LiFeP2O7 (P2_1, no. 4), -1% uniaxial deformation along [001] by SevenNet-l3i5 (machine-learned potential) (remark: not the ground state) => volume 12 Å³ per atom [observed: unstrained LiFeP2O7 (P21): volume 11.51 Å³/atom (diffraction)]
alpha-Sn (Fd-3m) by PBEsol+D3(BJ) => bulk modulus 46 GPa [observed: bulk modulus 42.6 GPa (α (diamond cubic))]
HfNI, sheet, +2% biaxial strain in its plane by HSEsol => electron affinity 3.9 eV
W2CSi (R-3m), at 3 GPa by PBEsol => density of states within about 0.2 eV of the Fermi level 0.610 states/eV per atom, mean Fermi velocity 5.196 10⁵ m/s
SbB3N4 (Pmm2, no. 25) by GFN1-xTB (tight binding) (remark: without LO-TO splitting) => highest zone-center phonon frequency 1606 cm⁻¹
ordered Si0.125Ge0.875 (P-43m, no. 215), (111) plane strained biaxially by -0.8% by PET-OMAD-S (machine-learned potential) => lowest optical phonon at the zone centre (negative if imaginary) 71.33 cm⁻¹
ordered Zr0.5Hf0.5O2 (C2, no. 5) by PBE => mean electron effective mass 0.71 electron masses
Sb2SeTe2, sheet, -1.5% biaxial strain in its plane by PET-OMat-S (machine-learned potential) => energy relative to the unstrained cell 3.057 meV/atom, mean in-plane stress, positive in tension -1.038 N/m
GaB3N3As (Pmm2, no. 25) by PBE+D3(BJ) => density 2.550 g/cm³, mean distance to the nearest neighbour 1.519 Å, lattice constant a 2.590 Å, lattice constant b 6.762 Å, lattice constant c 8.146 Å, mean distance from the Ga site to its first shell of neighbours 1.960 Å
Ga2Te3, nanosheet, at the lattice parameters of In2Te3 by PBE+D4 => density of states within about 0.2 eV of the Fermi level 0.750 states/eV per atom
MnMoGa2 (P2_1/m, no. 11) by MACE-MPA-0 (machine-learned potential) => lowest optical phonon at the zone centre (negative if imaginary) 95.12 cm⁻¹
ordered LiTa0.5Nb0.5O3 (R-3, no. 148), +2.4% uniaxial deformation along [1-100] by MACE-MPA-0 (machine-learned potential) => energy relative to the unstrained cell 4.223 meV/atom, uniaxial stress, positive in tension 5.073 GPa
ordered HfS0.5SeTe0.5 (P3m1, no. 156), P3m1 atomic arrangement with 10% mixed pairs by PBE+D3(BJ) => formation energy -1.3 eV per atom
YAlN2 (C2, no. 5) by rSCAN => calculated band gap 2.3 eV
BeMnAsCl (Cm, no. 8) by rev-vdW-DF2 => net magnetic moment 0.0 μB per atom
ordered GaSb0.75As0.25 (Cm, no. 8), (001) plane strained biaxially by +2% by BLYP+D3 => volume 30 Å³ per atom
InAlO3 (Cm, no. 8) by PBE => formation energy -2.1 eV per atom
RuNiCu2 (P4/mmm, no. 123), under 6 GPa by rSCAN => density of states within about 0.2 eV of the Fermi level 1.153 states/eV per atom
AuCuNiSn (Pmm2) by PET-OMat-S (machine-learned potential) => bulk modulus 117 GPa
MnSO4 (Cmcm, no. 63), (100) plane strained biaxially by -0.75% by PBE => lattice constant a 5.350 Å, lattice constant b 8.116 Å, lattice constant c 6.871 Å, density 3.362 g/cm³, mean distance to the nearest neighbour 1.589 Å, shortest distance from S to its first shell of neighbours 1.473 Å [observed: MnSO4 (Cmcm): a = 5.267, b = 8.046, c = 6.848 Å (diffraction, on the paper's own axes); unstrained MnSO4 (α, Cmcm): density 3.46 g/cm³ (X-ray density, from lattice constants)]
NbSbBr (R3m), on the lattice of NbSbCl by optB88-vdW => density of states within about 0.2 eV of the Fermi level 0.577 states/eV per atom, mean Fermi velocity 3.970 10⁵ m/s
ScInGa2O6 (R3), +2.4% biaxial strain in the (0001) plane by PBE => volume 12 Å³ per atom
GeBi2Te4, sheet, +1% biaxial strain in its plane by PBE => energy relative to the unstrained cell 1.312 meV/atom, mean in-plane stress, positive in tension 0.940 N/m
MgMnC2O6 (R-3, no. 148) by r2SCAN+rVV10 => net magnetic moment 0.5 μB per atom